DFT results

tetragonal Al₂Zn₂Ca (100) surface (#139)
functional: r2SCAN+rVV10
E_vac − EF: 4.1 eV

monoclinic V₆O₁₃ (hexavanadium tridecaoxide) (#5)
functional: HSE
theoretical smallest direct band-gap energy Eg,dir: 2.11 eV
crystallographic density Dx: 3.92 g/cm^3
energy relative to competing phases: 16 meV/atom
experimental value: V6O13 (monoclinic, C2/m): density = 3.9 g/cm³

orthorhombic ZnMg₂O₃ (#71)
functional: HSE
remark: or more
HSE06 minimum direct CB1–CB2 splitting near the CBM: 3 eV
minimum direct CB1–CB2 splitting near the CBM (HSE06, up to 5 eV): 5.00 eV

alpha-Cu₂BaSe₂
functional: HSE
theoretical band gap: 1.7 eV
experimental value: band gap = 1.8 eV (powder, 295 K, diffuse reflectance)

Ta3Te2 (I4/mmm)
functional: rev-vdW-DF2
atomic volume: 22 Å³ per atom

tetragonal ordered Y₂Mg₀.₅Cd₀.₅Ge₂ (#127)
functional: r²SCAN
crystallographic density Dx: 5.81 g/cm^3
energy relative to competing phases: -1 meV/atom
atomization energy per atom: 4.33 eV atom⁻¹
DOS at EF: 0.28 per eV per atom

DyGaO3 (Pnma), (120) surface
functional: r²SCAN
specific surface energy: 1.6 J/m²

monoclinic NbSr₃O₆ (#14)
functional: r²SCAN
remark: the magnetic order is undecided
net magnetic moment μ: 0.1 Bohr magnetons per atom

ScIrAl5 (P4/mmm), (201) surface
functional: r²SCAN
specific surface energy: 1.7 J/m²

tetragonal Nb₃K₄O₁₀ (#139)
functional: r²SCAN
shear modulus of elasticity: 59 GPa
modulus of elasticity: 152 GPa

cubic Sc2O3 (Ia-3), no spin
functional: r2SCAN+rVV10
atomic volume: 12 Å³ per atom
experimental value: Sc2O3 (Ia-3): volume = 11.80 Å³/atom (diffraction)

orthorhombic Ni₂W (#71)
functional: DFT-LDA
net magnetic moment μ: 0.0 Bohr magnetons per atom